At the PBEsol level, Nb3RuPtB4 (Pmmn) shows a volume of 11.2 A^3/atom.
At the r²SCAN level, CaLaMgPN4 (I-4) shows a volume of 13.1 A^3/atom.
At the r²SCAN+U level, F16La16Ni7O24V (P1, triclinic) shows a volume of 13.5 A^3/atom.
At the r²SCAN level, Zr6ZnN (P-1) shows a volume of 19.7 A^3/atom.
In the lab, Nb (Im-3m) shows a volume of 18.07 Å³/atom (diffraction). According to r²SCAN, Nb (Pnma) has a volume of 18.1 A^3/atom.
According to r²SCAN, O3ScZr3 (Pm-3m, cubic) has a volume of 13.3 A^3/atom.
At the r²SCAN level, Al4Hg (Pmmn, orthorhombic) shows a volume of 17.9 A^3/atom.
At the r²SCAN+U+rVV10 level, CFeO6SeTl (R3, rhombohedral) shows a volume of 14.0 A^3/atom.
According to rev-vdW-DF2, F6SnSr (R-3, rhombohedral) has a volume of 13.4 A^3/atom.
According to HSE06, GeMgO8V2 (C2/m, monoclinic) has a volume of 11.7 A^3/atom.
At the r²SCAN level, V4N5 (I4/m) shows a volume of 9.0 A^3/atom.
At the r²SCAN level, Ag12BrF71V12 (Pm, monoclinic) shows a volume of 14.8 A^3/atom.
According to r²SCAN+rVV10, Ba2Bi2O7 (Imma) has a volume of 16.2 A^3/atom.
According to r²SCAN, TmTa2Pt15Sn2 (R-3m) has a volume of 16.1 A^3/atom.
According to r²SCAN, Ba5F2Hf2O11Sc2 (I4/mmm, tetragonal) has a volume of 15.3 A^3/atom.
At the r²SCAN level, InNiO3 (R3, rhombohedral) shows a volume of 10.8 A^3/atom.
According to PBEsol, ThSiS4 (I-42d) has a volume of 23.2 A^3/atom.
According to HSE06+D3, RaS (Cmcm, orthorhombic) has a volume of 31.1 A^3/atom.
Experimentally, Pt2Ta (Cmcm) has a volume of 15.90 Å³/atom (diffraction). At the r²SCAN level, Pt2Ta (P-3m1, trigonal) shows a volume of 16.2 A^3/atom.
According to r²SCAN+U, RbVF4 (P-62m) has a volume of 16.3 A^3/atom.
At the r²SCAN+rVV10 level, GeSi8Sn (I-4, tetragonal) shows a volume of 21.5 A^3/atom.
According to HSE06, La2O4Sr (Fd-3m, cubic) has a volume of 19.5 A^3/atom.
At the r²SCAN+U level, CsF6FeNaRb (F-43m, cubic) shows a volume of 15.9 A^3/atom.
According to r²SCAN+U, Ag2Mo3Ni2O12 (P212121, orthorhombic) has a volume of 13.6 A^3/atom.